DFT results

We ran r2SCAN+D3(BJ) on a neutral vacancy on the phosphorus sublattice in α-Sr₃P₂O₈ (52-atom supercell) and found that its calculated largest energy gap near the Fermi level is 2.508 eV and its calculated electronic gap between occupied and empty levels is 1.279 eV.
We ran PBE on Zn substituting for Co (6-fold site) in YCo5 (space group P6/mmm) (10% Zn) and found that its N(E) within ~0.4 eV of EF is 1.283 states/eV per atom, its spin polarization around the Fermi energy is -59.87 %, its total magnetization of the cell is 11.56 μ_B and its largest single-site spin moment (m_max) is 1.487 μ_B.
When Mn substituting for Si (next to 3 Ge and 1 Si) in SnSi3Ge4 (space group P3m1) (1 in 12) is calculated with PBE, the N(E) within ~0.4 eV of EF is 0.145 states/eV per atom, the spin polarization around the Fermi energy is 27.89 %, the total magnetization of the cell is 3.508 μ_B and the largest single-site spin moment (m_max) is 3.277 μ_B.
When the (001) surface of pyrite-type CdS2 (space group Pa-3) (6.3 Å film) is calculated with HSE06@PBE, the IP is 5.68 eV.
When a B1 NbC(110) slab (slab thickness = 12.6 Å) is calculated with PBE, the calculated bandgap energy is 0.00 eV. As measured, bulk NbC (Fm-3m) has a band gap of 0 eV (a metal, no gap).
When substitutional selenium on the sulfur site (4-fold site) in NaS₂ (space group I4̄2d) (1/16 substitution) is calculated with PBE, the calculated largest energy gap near the Fermi level is 1.896 eV and the calculated electronic gap between occupied and empty levels is 1.896 eV.
When NiH (space group Fm-3m) is calculated with PBEsol, the E_f is -0.15 eV per atom. As measured, it has a formation enthalpy of -4.4 kJ/mol.
We ran PBEsol+D3 on a sheet of In2GaSe2S (space group Cm) (1 layer) (remark: doubtful) and found that its electron affinity (EA) is 4.21 eV.
When the (11-20) surface of Sr2N (space group R-3m) (5.7 Å film) is calculated with r2SCAN (remark: doubtful: it includes the strain energy of another functional's geometry), the specific surface energy is 0.73 J/m2.
We ran PET-OMat-S+D3(BJ) (machine-learned potential) on an ultrathin sheet of Mo₂S₃Se (space group Pm) (1-layer) and found that its cleavage energy is 0.51 J/m2.
When GeCSi₃ (space group Cm) is calculated with SevenNet-0 (machine-learned potential), the E_f is 0.26 eV per atom.
When rock-salt TiN is calculated with vdW-DF, the N(E) within ~0.2 eV of EF is 0.415 states/eV per atom and the mean magnitude of the group velocity on the Fermi surface is 7.104 10⁵ m/s.
We ran LDA on a SnS(110) slab (space group Pnma) (slab thickness = 3.8 Å) and found that its IP is 5.34 eV. In the lab, SnS (Pnma) shows an ionisation energy of 4.71 eV (single crystal, 300 K, XPS).
When Sr₄SeS₃ (space group Pm3̄m) is calculated with PBE, the K0 is 47 GPa.
We ran PW91 on a neutral B vacancy (site 1 of 3) in AlB5N6 (space group R3) (48-atom cell) and found that its total magnetization of the cell is 1.004 μ_B and its largest single-site spin moment (m_max) is 0.136 μ_B.
We ran PBE+D3 on the (10-10) surface of MgZn5O6 (space group P31m) (14.6 Å film) and found that its IP is 6.29 eV.
When an ultrathin sheet of SnGeS₄ is calculated with SCAN, the electron affinity (EA) is 5.54 eV.
We ran PBE+D3 on ZnMgSiGeO₆ (space group R3) and found that its average electron effective mass is 0.32 m0.
When Sn₃Pb₃Ca₂ (space group P4̄m2) is calculated with RPBE (remark: doubtful: it includes the strain energy of another functional's geometry), the E_f is -0.31 eV per atom.
We ran PBE+D3(BJ) on ReWMoTiS₈ (space group Pmm2) and found that its N(E) within ~0.4 eV of EF is 0.415 states/eV per atom and its energy relative to the composition-weighted average of TiMo₂ReS₈ and TiW₂ReS₈ in their Pmm2 forms is 1.490 meV per atom.
We ran r2SCAN on a neutral vacancy on the tellurium sublattice in wurtzite HgTe (36-atom supercell) and found that its calculated largest energy gap near the Fermi level is 0.244 eV and its calculated electronic gap between occupied and empty levels is 0.244 eV. Experimentally, undoped HgTe (F-43m) has a band gap of 0.0 eV (300 K).
When the (100) surface of FeCoNi (space group I4mm) (4.9 Å film) is calculated with PBEsol, the specific surface energy is 2.76 J/m2.
We ran optB88-vdW on Ni₂Ru₃Si₁₀ (space group Immm) and found that its N(E) within ~0.4 eV of EF is 0.410 states/eV per atom.
When Ti₃ZrN₄ (space group Cmmm) is calculated with r2SCAN, the N(E) within ~0.4 eV of EF is 0.411 states/eV per atom.
We ran r2SCAN on the (111) surface of diamond cubic Si (space group Fd-3m) (12.5 Å film, hydrogen-capped) and found that its electron affinity (EA) is 3.74 eV.
When a Mo₂Nb(0001) slab (space group P3̄m1) (slab thickness = 14.0 Å) is calculated with rVV10, the E_vac − EF is 4.16 eV.
We ran RPBE on a MnP-type NiSi(100) slab (space group Pnma) (slab thickness = 7.7 Å) (remark: doubtful: it includes the strain energy of another functional's geometry) and found that its specific surface energy is 1.99 J/m2.
When substitutional iron on the cobalt site (next to 6 Co, 6 Ge and 1 Si) in Co₄SiGe₃ (space group R3) (-1% biaxial strain in the (0001) plane (cubic {111}), 6.25% Fe substitution) is calculated with vdW-DF-C09 (remark: doubtful: the moment doesn't fit the electron count, so bands are partly filled on this k-mesh), the total magnetization of the cell is 0.851 μ_B and the largest single-site spin moment (m_max) is 0.553 μ_B.
We ran r2SCAN on a C(111) slab (space group Fd3̄m) (16.5 Å slab, dangling bonds saturated with H) and found that its electron affinity (EA) is 0.44 eV.
When Li₈SbAsV₂O₁₂ (space group C2) is calculated with AM05+U (remark: not the ground state), the largest single-site spin moment (m_max) is 1.891 μ_B.
We ran PBE on the (10-11) surface of AgAl (space group R-3m) (5.1 Å film) and found that its E_vac − EF is 4.28 eV.
We ran PBEsol on a MoNb(100) slab (space group Cmmm) (slab thickness = 11.3 Å) and found that its N(E) within ~0.2 eV of EF is 1.276 states/eV per atom.